First-principles data

When InS₂Y (#166) is calculated with DFT-HSE06, the computed band gap is 1.56 eV.
We ran DFT-HSE06 on TiRuCoGa (F-43m) (at 2 GPa) (remark: without LO-TO splitting) and found that its top optical phonon is 279 cm⁻¹.
When HgK₂O₄Pb (#10) is calculated with HISS+SOC, the volume is 15.5 Å³ per atom.
We ran DFT-r2SCAN on BiSe₃Sr (#12) (remark: without LO-TO splitting) and found that its top optical phonon is 225 cm⁻¹.
We ran HSE12 on magnesium nitride (#194) (-1.5% isotropic strain within the (0001) plane) and found that its volume is 12.1 Å³ per atom.
When Au₆Sb₃SeTe₂ (#8) is calculated with DFT (LDA), the density of states within about 0.4 eV of the Fermi level is 0.414 states/eV per atom.
When CSnV₂ MAX phase is calculated with DFT-PBEsol, the lattice constant a is 3.067 Å, the lattice constant c is 12.88 Å, the density is 7.360 g/cm³ and the mean distance to the nearest neighbour is 2.236 Å. When it is measured, a = 2.979, c = 13.444 Å.
When Pt₂SrZr (#123) is calculated with MS0, the energy of formation is -0.91 eV per atom.
When Ag₂Pt₃Sr (#191) is calculated with DFT-HSE06, the computed band gap is 0.00 eV.
We ran DFT-PBEsol on Li₂N₂Ti (#164) (remark: without LO-TO splitting) and found that its top optical phonon is 689 cm⁻¹.
We ran PBEsol+D3(BJ) on Ca6Si2SO (C2/m) and found that its mean electron mass is 0.20 electron masses.
We ran DFT-r2SCAN on PbCO2Cl (C2/m) (+1% biaxial strain in the (010) plane) and found that its volume is 16.8 Å³ per atom.
We ran DFT-PBEsol on half-Heusler GePdZr (remark: doubtful) and found that its static permittivity is 22.6.
We ran r2SCAN+rVV10 on NaLuO2 (P63/mmc) and found that its volume is 13.1 Å³ per atom.
When Hf2Ga (I4/mcm) is calculated with r2SCAN+rVV10+SOC, the volume is 19.3 Å³ per atom. In experiments on it, the volume is 19.74 Å³/atom (diffraction).
We ran rVV10 on aluminium sulfide (#12) and found that its lowest optical phonon at the zone centre (negative if imaginary) is 66.25 cm⁻¹.